DFT results

Task: estimate the DD-r²SCANH result for TlLi2SbBr6 in #148.
Answer: computed smallest valence-to-conduction band gap at the same k-point 4.059 eV

Task: estimate the DFT (PBEsol) result for Al3AgP2Se2 in #115.
Answer: bulk modulus B 73 GPa

Task: estimate the DFT (PBEsol) result for SnCsTe2S in #1.
Answer: ρ_calc 4.818 g cm⁻³, mean nearest-neighbour distance 2.739 Å, cell parameter a 7.630 Å, b-axis lattice constant 7.754 Å, c-axis length 7.874 Å and mean shortest distance from S to any other atom 2.435 Å

Q: What does r2SCAN meta-GGA give for Sn3Mo2Sb in #42 (remark: without LO-TO splitting)?
A: The highest-frequency Γ mode without LO–TO splitting is 223 cm^-1.

Task: estimate the DFT-LDA result for GaSbNP in #156.
Answer: bulk modulus B 68 GPa

Q: What does HSE06 hybrid DFT give for B2PAs in I-42d (-0.8% biaxial strain in the (100) plane)?
A: The computed smallest valence-to-conduction band gap at the same k-point is 1.974 eV.

Q: What does DFT (PBEsol) give for HfMoTi2N4 in Pmmm?
A: The atomic volume is 10.0 Å3/atom.

Q: What does LAK give for Pb3GeSn2 in #156?
A: The atomic volume is 39.7 Å3/atom.

Q: What does DFT-LDA give for Sn2Pb2Se2TeS in #8 (+0.8% uniaxial strain along [010])?
A: The computed smallest valence-to-conduction band gap at the same k-point is 0.149 eV.

Q: What does optB88-vdW give for LuNi4Al in F-43m?
A: The atomic volume is 13.4 Å3/atom.

Q: What does HSE06 hybrid DFT give for LiPF6 (lithium hexafluorophosphate) in #225?
A: The computed smallest valence-to-conduction band gap at the same k-point is 10.35 eV.

Task: estimate the AM05 result for Ni2AgMo in #119 (on the lattice of MoRuNi2).
Answer: magnetic moment per atom 0.00 μ_B/atom

Q: What does HSE06 hybrid DFT give for Ta2P3 in #187 (remark: doubtful: it includes the strain energy of another functional's geometry)?
A: The formation energy from the elements is -0.76 eV per atom.

Task: estimate the HISS result for chalcopyrite CuAlS2 in I-42d (-1.5% biaxial strain in the (110) plane) (remark: without LO-TO splitting).
Answer: highest-frequency Γ mode without LO–TO splitting 465 cm^-1
In experiments on unstrained CuAlS2 (I-42d), the highest zone-centre phonon is 446 cm⁻¹ (single crystal, 300 K, Raman scattering).

Task: estimate the PBEsol+D4 result for CaK2H3F in #71 (+1% biaxial strain in the (001) plane, other dimensions held).
Answer: lowest Γ-point phonon frequency excluding acoustic modes (imaginary reported as negative) 66.83 cm^-1

Task: estimate the r2SCAN meta-GGA result for rutile-type iridium oxide (+2% uniaxial strain along [110], other dimensions held).
Answer: mean nearest-neighbour distance 1.975 Å, minimum first-shell coordination distance d_min of Ir 1.957 Å and first-shell Ir bond distance (max.) 2.011 Å

Task: estimate the DFT (PBEsol) result for ZrIr2Zn in P4/mmm.
Answer: bulk modulus B 226 GPa

Q: What does CAM-B3LYP give for ordered GaAs0.5Sb0.5 in #8?
A: The computed smallest valence-to-conduction band gap at the same k-point is 2.995 eV.
In experiments on GaAs0.5Sb0.5 (alloy, F-43m), the band gap is 0.81 eV.

Task: estimate the DFT-LDA result for SiSbTe3 in #148.
Answer: atomic volume 30.8 Å3/atom

Task: estimate the EAM (force field) result for Au7PdCu in #149.
Answer: bulk modulus B 168 GPa

Task: estimate the r2SCAN meta-GGA result for GaInCdTe4 in #82.
Answer: Debye temperature from elastic wave velocities 173.6 K

Task: estimate the MS-PBEl result for ZnPt2B in #74.
Answer: density of states N(E) averaged over approximately EF ± 0.4 eV 0.253 states/eV per atom

Q: What does HSE06 hybrid DFT give for In5CuCa in #123 (remark: doubtful: it includes the strain energy of another functional's geometry)?
A: The formation energy from the elements is -0.21 eV per atom.

Q: What does r2SCAN meta-GGA give for BeCaBaSb2 in #36 (-1.6% biaxial strain in the (100) plane)?
A: The first-shell Sb bond distance (max.) is 2.681 Å and the lattice strain Δd/d0 of the (100) planes is 1.107 %.